Computed values

Al1 Ga3 O8 Zn2 (R-3m), under biaxial strain of +1.5% in the (0001) plane
functional: r2SCAN
volume: 10 Å³/atom

Cd1 Pb2 S2 Se1 (Cm), under biaxial strain of +3% in the (001) plane
functional: r2SCAN
lowest optical phonon at the zone centre (negative if imaginary): 35.12 cm⁻¹
mean electronic relative permittivity: 9.964
long-wavelength refractive index (mean over directions): 3.157

LiNbO3-type ZnGeO<sub>3</sub> (R3c), [1-100]–[11-20] shear strain: +1.8%
functional: r2SCAN+D3(BJ)
mean electronic relative permittivity: 4.294
long-wavelength refractive index (mean over directions): 2.072

RbVBr6 (C2/m)
functional: r2SCAN
remark: without LO-TO splitting
highest zone-center phonon: 240 cm-1

Hf1 Pd8 Zr3 (Immm)
functional: r2SCAN
lowest optical phonon at the zone centre (negative if imaginary): 23.65 cm⁻¹

CuGaI4 (C2)
functional: HSE06
volume: 40 Å³/atom
measured: CuGaI4 (I-4): volume 35.91 Å³/atom (diffraction)

Ba1 In5 (P6/mmm)
functional: PET-OMat-S (machine-learned potential)
elastic constant C44: 9.29 GPa
Poisson's ratio (Hill average): 0.395

Cd2 Se1 Te3 Zn2 (R3m)
functional: PBEsol0+SOC
volume: 29 Å³/atom